First-principles data

| formula | symmetry | system | experiment | functional | remark | result |
|---|---|---|---|---|---|---|
| HfMo2N3 | P-3m1 | - | - | AM05 | - | average DOS within approximately ±0.2 eV of the Fermi level 0.491 states/eV per atom |
| sylvite (KCl) | - | - | band gap = 8.7 eV | GW (G0W0@PBE) | - | theoretical bandgap 8.18 eV |
| MgCd4O5 | I-4 | - | - | DFT (PBEsol) | - | theoretical density 6.015 g/cm3; average nearest-neighbor distance 2.084 Å; a-axis lattice constant 7.836 Å; unit cell dimension c 4.981 Å; average of the 4 shortest interatomic distances from the Cd site 2.198 Å |
| cubic BAs | - | - | Poisson's ratio = 0.22 (cubic), microindentation hardness = 19 GPa, Debye temperature = 800 K (zincblende) | LAK | - | Poisson's ratio ν_H in the Hill approximation 0.119; hardness (Vickers, empirical estimate) 21.05 GPa; longitudinal sound speed in the polycrystalline material 7.986 km s⁻¹; transverse acoustic velocity v_T in polycrystalline form 5.252 km s⁻¹; Debye temperature (elastic) 709.0 K |
| BaPbTi2O6 | P4/mmm | - | - | DFT (PBEsol) | - | theoretical density 7.231 g/cm3; average nearest-neighbor distance 2.130 Å; a-axis lattice constant 3.951 Å; unit cell dimension c 7.889 Å; average of the 6 shortest interatomic distances from the Ti site 1.974 Å |
| MgO | R-3m | biaxial ε_∥ = +0.5%, (0001) plane | - | DFT (PBEsol) | - | strain along the (0001) plane normal -0.134 % |
| Pd5IrGeSi2 | Amm2 | biaxial ε_∥ = +3%, (010) plane | - | DFT (r2SCAN) | - | average DOS within approximately ±0.2 eV of the Fermi level 0.323 states/eV per atom; total energy per atom referenced to zero strain 11.99 meV per atom; direction-averaged in-plane stress σ_ip (positive for tension) 4.650 GPa |
| wurtzite AlP | P63mc | -2.4% biaxial strain in the (11-20) plane | unstrained AlP (zincblende, F-43m): density = 2.401 g/cm³ | DFT (r2SCAN) | - | a-axis lattice constant 3.809 Å; unit cell dimension c 6.196 Å; theoretical density 2.422 g/cm3; average nearest-neighbor distance 2.336 Å; shortest bond length from P to its first coordination sphere 2.336 Å; maximum first-shell bond length around phosphorus 2.354 Å |
| MnP-type NiSi | - | [001] axis strained uniaxially by +1% | - | DFT (PBE) | - | maximum first-shell bond length around nickel 2.726 Å; strain averaged over the two transverse directions -0.315 % |
| Na3PS2Se2 | Cc | Cc ordering | - | DFT (PBEsol) | doubtful: the cells may differ in a second way, such as a distortion that only some of them made, so their differences needn't come from the stated change | ΔH_f -0.82 eV atom⁻¹ |
| ScNbO4 | P-4m2 | - | - | DFT (PBEsol) | - | ΔH_f -3.08 eV atom⁻¹ |
| Au2ZnO4 | I41/amd | - | - | DFT (PBEsol) | - | Debye temperature (elastic) 239.7 K |